First-principles data

PBEsol predicts that Co6NiPt (space group P4/mmm) (1 + 1 superlattice) has a magnetization M of 1.37 Bohr magnetons per atom.
AM05 predicts that Bi2CuFe3Sb2Te4 (space group No. 6) (1/1 SL) (remark: not the ground state) has a magnetization M of 0.71 Bohr magnetons per atom.
optPBE-vdW gives Ir3Cr (space group No. 221) a magnetization M of 0.30 Bohr magnetons per atom.
HSE06 gives Pt2CoMn (space group No. 123) (remark: not the ground state) a magnetization M of 1.71 Bohr magnetons per atom.
LAK gives Co2Cr2SiGe (space group No. 187) (3/3 SL) a magnetization M of 1.07 Bohr magnetons per atom.
HSE06 gives In2Al2CuNiCo2 (space group No. 6) (2/2 SL) a magnetization M of 0.33 Bohr magnetons per atom.
PBEsol+SOC predicts that DyKO2 (space group No. 166) has a magnetization M of 1.23 Bohr magnetons per atom.
HSE06 gives WFe3Zr2 (space group No. 166) a magnetization M of 1.00 Bohr magnetons per atom.
r2SCAN gives Co2InS2 (space group I4/mmm) a magnetization M of 0.37 Bohr magnetons per atom.
PBEsol gives PtCoLa (space group No. 74) a magnetization M of 0.15 Bohr magnetons per atom.
PBEsol predicts that Am2O2BrCl (space group No. 11) (2/2 SL) has a magnetization M of 2.00 Bohr magnetons per atom.
r2SCAN+rVV10 predicts that Ni3Co3Ir2 (space group No. 25) (1/1 SL) has a magnetization M of 1.15 Bohr magnetons per atom.
HSE06 predicts that ErGdB3C2 (space group No. 47) (2/2 SL) has a magnetization M of 1.46 Bohr magnetons per atom.
r2SCAN predicts that Ce3CaSe4 (space group No. 65) has a magnetization M of 0.42 Bohr magnetons per atom.
PBEsol predicts that Cd2Pd3Ni3 (space group No. 164) (2/2 SL) has a magnetization M of 0.23 Bohr magnetons per atom.
Experimentally, AuEuAs (P63/mmc) has a saturation moment per atom of 2.167 μB (in a saturating field, in the basal plane, 2 K, magnetisation isotherm). SOGGA11 gives AuEuAs (space group No. 194) a magnetization M of 2.33 Bohr magnetons per atom.
When Fe3Ge (P63/mmc) is measured, the net moment is 1.64 μB/atom (give or take 0.09, at 5 K, by vibrating-sample magnetometry, on a polycrystal). r2SCAN gives Fe3Ge (space group No. 223) a magnetization M of 1.99 Bohr magnetons per atom.
PBEsol gives Al3Ni2CoRu2 (space group No. 160) a magnetization M of 0.31 Bohr magnetons per atom.
PBEsol+SOC predicts that MnNi2Pd2Cu3 (space group P4mm) (1 + 1 superlattice) has a magnetization M of 0.48 Bohr magnetons per atom.
PBEsol predicts that VRu2Si (space group Fm-3m) (remark: not the ground state) has a magnetization M of 0.21 Bohr magnetons per atom.
r2SCAN gives MnTe (space group No. 225) (remark: not the ground state) a magnetization M of 2.38 Bohr magnetons per atom.
HSE06 gives Mn2WCrO8 (space group No. 12) (2/2 SL) a magnetization M of 0.83 Bohr magnetons per atom.
In the lab, GdAl2 (Fd-3m) shows a saturation moment per atom of 2.37 μB (printed per Gd atom). r2SCAN predicts that GdAl2 (space group Fd-3m) has a magnetization M of 2.53 Bohr magnetons per atom.
Measurements on Pt3Co (Pm-3m) find a saturation moment per atom of 0.7 μB. rVV10 gives Pt3Co (space group No. 221) a magnetization M of 0.75 Bohr magnetons per atom.